According to DFT-r2SCAN, a Cs₂NF(100) slab (Imm2) (5.6 Å slab) has a calculated band-gap energy of 0.00 eV. At the DFT-r2SCAN level, HfZrGe2O8 (I-4) shows a calculated band-gap energy of 4.72 eV. At the DFT-PBEsol level, a Ni₇RuSi₄(100) slab (C2/m) (5.1 Å slab) shows a calculated band-gap energy of 0.00 eV. At the DFT-HSE06 level, TiZr₂Sc₄O₁₂ (R3̄) shows a calculated band-gap energy of 4.65 eV. At the PW91 level, Sr2CaGa3Ge3H3 (R3) shows a calculated band-gap energy of 0.49 eV. At the HSEsol level, the (11-20) surface of Hg2SSe (P3m1) (6.4 Å film) shows a calculated band-gap energy of 2.01 eV. According to BLYP, a M-TaYO₄(010) slab (C2/c) (5.5 Å slab) has a calculated band-gap energy of 4.00 eV. Experimentally, bulk TaYO4 (C2/c) has a band gap of 5.0 eV (transmittance). According to HSE06@PBE, Sn2SeTe (R-3m) (remark: doubtful: the step to a band edge, which was taken from another method's bands, may not hold here) has a calculated band-gap energy of 0.00 eV. According to HSE06@PBE, an ordered CdS₀.₅Se₀.₂₅Te₀.₂₅(010) slab (Cm) (8.6 Å slab) has a calculated band-gap energy of 2.28 eV. At the DFT-PBE level, the (010) surface of FeB-type TiSi (Pnma) (9.1 Å film) shows a calculated band-gap energy of 0.00 eV. Experiment gives bulk TiSi (Pnma) a band gap of 0 eV (metallic, no gap). According to PBEsol+D3, an ordered Ga₀.₅Al₀.₅N(112̄0) slab (P3m1) (6.3 Å slab) has a calculated band-gap energy of 2.32 eV. At the DFT-r2SCAN level, Ti₃SrBa₂O₉ (Cmmm) shows a calculated band-gap energy of 2.20 eV. According to HSE06@PBE, the (110) surface of zinc-blende CdS (F-43m) (14.4 Å film) has a calculated band-gap energy of 2.35 eV. Experiment gives bulk CdS (sphalerite, F-43m) a band gap of 2.4 eV. At the DFT (LDA) level, B4N3P (R-3m) shows a calculated band-gap energy of 2.34 eV. According to DFT-PBEsol, Ti₂Hf (C2/m) has a calculated band-gap energy of 0.00 eV. At the DFT-r2SCAN level, the (001) surface of rock-salt LaAs (Fm-3m) (12.4 Å film) (remark: doubtful: the gap is so narrow that the bands may be crossed or inverted) shows a calculated band-gap energy of 0.11 eV. According to PBE+D3(BJ), ordered In₀.₅Ga₀.₅S₀.₅Se₀.₅ (R3m) has a calculated band-gap energy of 0.58 eV. At the optB88-vdW level, an ordered Zr₀.₅Ti₀.₅O₂(100) slab (Pmn2₁) (3.9 Å slab) shows a calculated band-gap energy of 4.24 eV. In the lab, bulk Zr0.5Ti0.5O2 (alloy, Pbcn) shows a band gap of 3.65 eV (diffuse reflectance at room temperature). At the DFT-r2SCAN level, a Th₃Ge₂(101) slab (P4/mbm) (3.6 Å slab) shows a calculated band-gap energy of 0.00 eV. At the revPBE level, a BiIn(001) slab (P4/nmm) (14.7 Å slab) shows a calculated band-gap energy of 0.00 eV. At the DFT-PBEsol level, ordered LuAl₀.₅Ga₀.₅O₃ (Cm) shows a calculated band-gap energy of 3.58 eV. At the DFT-r2SCAN level, Ru₃Fe (P6₃/mmc) shows a calculated band-gap energy of 0.00 eV. At the DFT-PBEsol level, CoPdO₂ delafossite shows a calculated band-gap energy of 0.00 eV. Experiment gives CoPdO2 (R-3m) a band gap of 0 eV (a metal, no gap). At the PBE+D3(BJ) level, ordered W₀.₅Mo₀.₅S₀.₅TeSe₀.₅ (Pmn2₁) shows a calculated band-gap energy of 0.60 eV.